Within GGA-PBEsol, W replacing Nb (W<sub>Nb</sub>) in Nb<sub>4</sub>BSi in P4/mcc, tetragonal (sublattice concentration 1/16) (remark: doubtful: the cells may differ in a second way, such as a distortion that only some of them made, so their differences needn't come from the stated change) is found to have a density of states within about 0.4 eV of the Fermi energy of 0.496 states/eV per atom. AgCu<sub>3</sub>(100) in P4/nmm, tetragonal (6.8-Å-thick slab) was studied in SG4, where its density of states within about 0.2 eV of the Fermi energy equals 0.304 states/eV per atom. Within SevenNet-0 (machine-learned potential), a neutral Ti vacancy (V<sub>Ti</sub>) (site 2 of 4) in WTi<sub>8</sub>CrC<sub>10</sub> in C2/m, monoclinic (relative to the pure elements, supercell of 40 atoms) is found to have a formation enthalpy of 6.9 eV. Nb replacing Zn (Nb<sub>Zn</sub>) in IGZO in R3m, rhombohedral (sublattice concentration 1/4) was studied in PBEsol+SOC (remark: doubtful: the moment doesn't fit the electron count, so bands are partly filled on this k-mesh), where its total spin moment per cell equals 1.883 μ_B, its maximum atom-resolved spin moment equals 1.306 μ_B and its largest orbital moment magnitude on any atom equals 0.075 μ_B. Within r2SCAN meta-GGA, a neutral W vacancy (V<sub>W</sub>) (site 2 of 2) in NbW<sub>4</sub>MoC<sub>6</sub> in P-6m2, hexagonal (48-atom supercell) is found to have an average outward relaxation of the first-neighbor shell around the defect of 0.104 Å and a maximum atomic displacement in the host lattice of 0.133 Å. Within HSE06 hybrid DFT, UPO<sub>4</sub>Cl in Cmcm, orthorhombic (remark: doubtful: it includes the strain energy of another functional's geometry) is found to have an E<sub>f</sub> of -2.8 eV per atom. Within GGA-PBEsol, KNaLa<sub>2</sub>Sn<sub>4</sub>O<sub>12</sub> in I4/mmm, tetragonal is found to have a V/N of 13 Å³ per atom. Within GAM, Hf<sub>6</sub>PtSn in Pm-3, cubic is found to have a density of states within about 0.4 eV of the Fermi energy of 1.069 states/eV per atom. Within HSE06 hybrid DFT, beta-potassium tetrahydroborate(100) (7.0-Å-thick slab) is found to have a VBM depth below vacuum of 7.2 eV. Within r2SCAN meta-GGA, SrRu<sub>2</sub>P<sub>2</sub> in I4/mmm, tetragonal is found to have a density of states within about 0.4 eV of the Fermi energy of 0.323 states/eV per atom. A neutral Ca vacancy (V<sub>Ca</sub>) (site 3 of 4) in Ca<sub>7</sub>Sn<sub>2</sub>GeN<sub>2</sub> in Cmmm, orthorhombic (24-atom supercell) was studied in GGA-PBEsol, where its density of states within about 0.4 eV of the Fermi energy equals 0.420 states/eV per atom. Within r2SCAN+D3(BJ)-ATM+SOC, InB<sub>3</sub>P<sub>2</sub>As<sub>2</sub> in Amm2, orthorhombic is found to have a density of states within about 0.4 eV of the Fermi energy of 0.037 states/eV per atom. Within GGA-PBEsol, BeZnS<sub>2</sub> in Pna2<sub>1</sub>, orthorhombic is found to have a bulk modulus B of 87 GPa. Ti replacing Mo (Ti<sub>Mo</sub>) in wolframite-type nickel molybdate (sublattice concentration 1/8) was studied in SOGGA (remark: not the ground state), where its total spin moment per cell equals 14.03 μ_B and its maximum atom-resolved spin moment equals 1.445 μ_B. CuInSe2 in I-42m was studied in PET-MAD-S 1.6 (machine-learned potential), where its elastic stiffness constant C<sub>44</sub> equals 5.22 GPa and its Poisson's ratio ν<sub>H</sub> in the Hill approximation equals 0.316. Experiment gives CuInSe2 (I-42d) a Poisson's ratio of 0.35 (polycrystal, 295 K, from pulse-echo speeds of sound). Within HSE06 hybrid DFT, ZrTi<sub>5</sub> in P-62m, hexagonal is found to have a calculated energy gap of 0.0 eV. Within DFT-LDA, Ag replacing Ni (Ag<sub>Ni</sub>) in Ca<sub>2</sub>Ni<sub>6</sub>GeC in R-3m, rhombohedral (sublattice concentration 1/24) (remark: doubtful: it includes the strain energy of another functional's geometry) is found to have a substitutional energy of 1.1 eV. Within r2SCAN meta-GGA, SnTe<sub>3</sub>(110) in P4/mmm, tetragonal (18.9-Å-thick slab) is found to have a density of states within about 0.2 eV of the Fermi energy of 0.392 states/eV per atom. Within r2SCAN meta-GGA, PdFe<sub>5</sub>Pt in Cm, monoclinic (remark: doubtful: it includes the strain energy of another functional's geometry) is found to have an E<sub>f</sub> of -0.1 eV per atom. A neutral Sc antisite on the Tl site (Sc<sub>Tl</sub>) (site 2 of 2) in RbScTl<sub>2</sub>I<sub>6</sub> in R3, rhombohedral (30-atom supercell) was studied in r2SCAN meta-GGA, where its total spin moment per cell equals 2 μ_B and its maximum atom-resolved spin moment equals 0.604 μ_B. Within GGA-PBEsol, CoAg<sub>3</sub>Cu<sub>2</sub> in P3m1, trigonal is found to have a lowest zone-center optical phonon frequency (negative if imaginary) of 44.68 cm-1. Within r2SCAN+D3(BJ)-ATM, Sr replacing Y (Sr<sub>Y</sub>) in pyrochlore Y<sub>2</sub>Mo<sub>2</sub>O<sub>7</sub> (sublattice concentration 1/8) is found to have a density of states within about 0.4 eV of the Fermi energy of 0.235 states/eV per atom, a spin polarization P close to the Fermi level of 99.94 %, a total spin moment per cell of 15 μ_B and a maximum atom-resolved spin moment of 1.308 μ_B. ordered In<sub>0.5</sub>Ga<sub>0.5</sub>S(010) in P2<sub>1</sub>/m, monoclinic (5.5-Å-thick slab) was studied in GGA-PBEsol, where its electron affinity equals 3.7 eV. W replacing Cr (W<sub>Cr</sub>) in chrome carbide in R-3c, rhombohedral (sublattice concentration 1/24) was studied in r2SCAN meta-GGA, where its density of states within about 0.4 eV of the Fermi energy equals 0.977 states/eV per atom. Ca6HfSe8 in Fm-3m was studied in PET-OMAD-S (machine-learned potential), where its Hill-averaged shear modulus G<sub>H</sub> equals 26.06 GPa, its isotropic Young's modulus in the Voigt–Reuss–Hill (VRH) scheme equals 64.64 GPa, its elastic stiffness constant C<sub>11</sub> equals 92.12 GPa, its elastic stiffness constant C<sub>12</sub> equals 16.18 GPa, its elastic stiffness constant C<sub>44</sub> equals 20.17 GPa and its ω<sub>max</sub>(Γ) of the simulation cell equals 256.4 cm-1. Ir<sub>7</sub>Rh<sub>3</sub>(010) in C2/m, monoclinic (3.8-Å-thick slab) was studied in HSE03, where its density of states within about 0.2 eV of the Fermi energy equals 1.540 states/eV per atom. Within r2SCAN meta-GGA, Mg<sub>3</sub>La<sub>3</sub>PdIn<sub>2</sub>(10-10) in P-62m, hexagonal (19.8-Å-thick slab) is found to have an E<sub>surf</sub> of 1.0 J/m2. Rh substituting for Ge in Ge2N2O in Cm (1 in 12) was studied in r2SCAN-L (remark: doubtful: it includes the strain energy of another functional's geometry), where its substitutional energy equals 4.2 eV. VTaCSe<sub>2</sub> in P3m1, trigonal was studied in HSE06+D3(BJ) (remark: doubtful: it includes the strain energy of another functional's geometry), where its E<sub>f</sub> equals -0.8 eV per atom. Within TASK, a neutral P vacancy in Sr3Ca3As4P2 in P-62m (36-atom cell) is found to have a total spin moment per cell of 1 μ_B and a maximum atom-resolved spin moment of 0.047 μ_B. Within r2SCAN meta-GGA, Ni replacing Si (Ni<sub>Si</sub>) in lutetium pyrosilicate in C2/m, monoclinic (sublattice concentration 1/6) is found to have a substitutional energy of 8.9 eV. W<sub>5</sub>Mo<sub>4</sub> in C2/m, monoclinic was studied in PET-OMAD-S (machine-learned potential), where its E<sub>f</sub> equals 0.0 eV per atom.